First-principles data

Q: What does DFT (PBEsol) give for oxygen-site selenium (Se_O) in scheelite VLuO4 (x_Se = 12.5%)?
A: The theoretical largest energy gap near the Fermi level is 1.155 eV and the theoretical energy of the lowest unoccupied state relative to the highest occupied state is 1.155 eV.
Experiment gives undoped VLuO4 (I41/amd) a band gap of 3.87 eV (luminescence excitation spectra).

Task: estimate the HISS result for Ti substituting for Mg (site 2 of 2) in Mg3V2O8 (Cmce) (1 in 6).
Answer: theoretical largest energy gap near the Fermi level 3.386 eV, theoretical energy of the lowest unoccupied state relative to the highest occupied state 3.386 eV, net spin magnetic moment per cell 2 μ_B and largest local magnetic moment (spin contribution) 0.774 μ_B
When undoped Mg3V2O8 (Cmce) is measured, the optical gap is 3.85 eV (fundamental absorption boundary, optical absorption).

Task: estimate the r2SCAN meta-GGA result for Zn substituting for Cu in K4Cu2SbBi (Amm2) (1 in 8).
Answer: theoretical largest energy gap near the Fermi level 0.672 eV and theoretical energy of the lowest unoccupied state relative to the highest occupied state 0.000 eV

Q: What does HSE06 hybrid DFT give for Fe substituting for V in zircon-type ScVO4 (I41/amd) (25% Fe)?
A: The theoretical largest energy gap near the Fermi level is 2.190 eV, the theoretical energy of the lowest unoccupied state relative to the highest occupied state is 2.190 eV, the net spin magnetic moment per cell is 3 μ_B and the largest local magnetic moment (spin contribution) is 2.300 μ_B.
Experiment gives undoped ScVO4 (I41/amd) an optical gap of 3.49 eV (77 K, lowest band of the luminescence excitation spectrum).

Q: What does r²SCAN0 give for Al3GaAs4 (I-42m)?
A: The theoretical largest energy gap near the Fermi level is 2.912 eV and the theoretical energy of the lowest unoccupied state relative to the highest occupied state is 2.912 eV.
Experiment gives Ga0.25Al0.75As (alloy, F-43m) a band gap of 2.0 eV (300 K, indirect, Schottky barrier photoresponse).

Q: What does M08-SO give for Ga6P2As3Sb (Pmm2)?
A: The theoretical largest energy gap near the Fermi level is 2.796 eV and the theoretical energy of the lowest unoccupied state relative to the highest occupied state is 2.796 eV.

Task: estimate the OFR2 result for selenium-site phosphorus (P_Se) in NbCu3S3Se (R3m) (1 out of 4).
Answer: theoretical largest energy gap near the Fermi level 1.472 eV and theoretical energy of the lowest unoccupied state relative to the highest occupied state 0.000 eV

Q: What does DFT (PBEsol) give for phosphorus-site selenium (Se_P) (next to 4 Al) in Al3BP2As2 (Pmm2) (1 out of 18)?
A: The theoretical largest energy gap near the Fermi level is 0.571 eV and the theoretical energy of the lowest unoccupied state relative to the highest occupied state is 0.000 eV.

Q: What does DFT (PBEsol) give for sulfur-site antimony (Sb_S) (site 1 of 2) in CuYS2 (P212121) (1 out of 16)?
A: The theoretical largest energy gap near the Fermi level is 0.416 eV and the theoretical energy of the lowest unoccupied state relative to the highest occupied state is 0.000 eV.

Task: estimate the r2SCAN meta-GGA result for aluminum-site germanium (Ge_Al) (site 4 of 4) in Al4Ga4As7Sb (Cm) (1 out of 8) (remark: doubtful).
Answer: theoretical largest energy gap near the Fermi level 0.264 eV

Q: What does r2SCAN meta-GGA give for the neutral cadmium self-interstitial (Cd_i) in Zn3Hg2Cd3S8 (P3m1) (48 atoms per supercell)?
A: The theoretical largest energy gap near the Fermi level is 1.068 eV and the theoretical energy of the lowest unoccupied state relative to the highest occupied state is 1.068 eV.

Q: What does HSE06 hybrid DFT give for a neutral cesium vacancy (V_Cs) (next to 2 Br, 3 Cl and 1 H) in Cs4HCl2Br (P2/m) (32 atoms per supercell)?
A: The theoretical largest energy gap near the Fermi level is 4.142 eV, the theoretical energy of the lowest unoccupied state relative to the highest occupied state is 0.036 eV, the net spin magnetic moment per cell is 1 μ_B and the largest local magnetic moment (spin contribution) is 0.425 μ_B.